Simulation summary

Crystal  Space group  Case  Theory  Remark  Formation enthalpy [eV atom⁻¹]  measured
Ni4InGe  P-6m2  -  BLYP  doubtful: it includes the strain energy of another functional's geometry  0.07  -
monoclinic CuMn2SbSe4  Cm, No. 8  -  DFT (LDA)  doubtful: it includes the strain energy of another functional's geometry  -0.05  -
cubic Sr2HfSnO6  Fm-3m, No. 225  -  DFT-PBEsol  -  -2.91  -
rhombohedral Sr3MgPtO6  R-3c, No. 167  -  DFT-PBEsol  doubtful: it includes the strain energy of another functional's geometry  -2.33  -
orthorhombic ordered In0.75Al0.125Ga0.125S  Amm2, No. 38  -  DFT-r2SCAN  -  -0.71  -
orthorhombic ordered Sb0.5P0.5AsAl  Imm2, No. 44  -  PET-MAD-S 1.6 (machine-learned potential)  -  -0.17  -
ordered Hf0.5Zr0.5Si0.5Ge0.5Te4  -  nanosheet  DFT-PBE  -  -0.47  -
monoclinic NbPt2Se6  C2/m, No. 12  -  DFT (LDA)  doubtful: it includes the strain energy of another functional's geometry  -0.43  -
monoclinic Ni3Cu3InBi  Pm, No. 6  -  DFT (LDA)  -  0.09  -
monoclinic Pr2Co9Ge3  C2/c, No. 15  -  DFT-PBE  -  -0.20  -
tetragonal ordered Sn0.5Si0.5InO3  I4/m, No. 87  -  DFT-r2SCAN  doubtful: it includes the strain energy of another functional's geometry  -1.61  -
monoclinic CdSn3O4  Cm, No. 8  -  DFT-PBE  -  -1.09  -
Ba4PbO5  I4/mmm  -  SevenNet-0 (machine-learned potential)  -  -2.25  -
monoclinic TaNb2P3  Cc, No. 9  -  DFT-PBEsol  -  -1.09  -
Pd2Ni6Ge7Si  Pm  -  AM05  doubtful: it includes the strain energy of another functional's geometry  -0.42  -
rhombohedral CuZn  R-3m, No. 166  -  DFT (LDA)  -  -0.08  CuZn (Pm-3m): formation enthalpy = -23.9 kJ/mol, or -0.124 eV/atom